Simulation summary

| Compound | Space group | Case | Theory | Result | observed |
|---|---|---|---|---|---|
| L10 CoPt | P4/mmm | - | LAK | magnetic moment 1.23 Bohr magnetons per atom | net moment = 1.2 μB/atom |
| monoclinic Zn3HgSe4 | Cm | - | LDA | hole conductivity effective mass (directional harmonic mean) 0.118 m_e | - |
| CdZnMn4O8 | F222 | - | LAK | maximum local spin moment 3.676 Bohr magnetons | - |
| monoclinic Ga2In4N3As3 | Cm | - | PBE+D3(BJ) | calculated VBM–CBM gap 0.00 eV | - |
| tetragonal Gd2SbO2 | I4/mmm | - | GGA-PBEsol | magnetic moment 2.79 Bohr magnetons per atom | - |
| tetragonal Ag2IBr | P4/nmm | - | GGA-PBE | atomic volume 27.2 Å^3/atom | - |
| beta-MnO2 | P42/mnm | -0.5% biaxial strain in the (001) plane | GGA-PBEsol | atomic volume 9.0 Å^3/atom | unstrained MnO2 (P42/mnm): volume = 9.25 Å³/atom (diffraction) |
| Pb2ZrSnO6 | R3m | +1.6% biaxial strain in the (0001) plane | MACE-MPA-0 (machine-learned potential) | strain energy per atom 5.784 meV per atom; average in-plane stress (σ_xx + σ_yy)/2 (tensile > 0) 3.838 GPa | - |
| IrCu7 | P4/mmm | - | SevenNet-l3i5 (machine-learned potential) | c44 72.85 GPa | - |
| tetragonal SnPbO2 | P4mm | - | r²SCAN+D3(BJ) | calculated E_g^dir 2.075 eV | - |
| cubic InLiCs2Cl6 | Fm-3m | - | PET-OMat-S (machine-learned potential) | atomic volume 28.9 Å^3/atom | InLiCs2Cl6 (R-3m): volume = 28.02 Å³/atom (diffraction) |
| CdZn3Te4 | P3m1 | - | GGA-PBEsol | effective mass of electrons 0.07 m_e | - |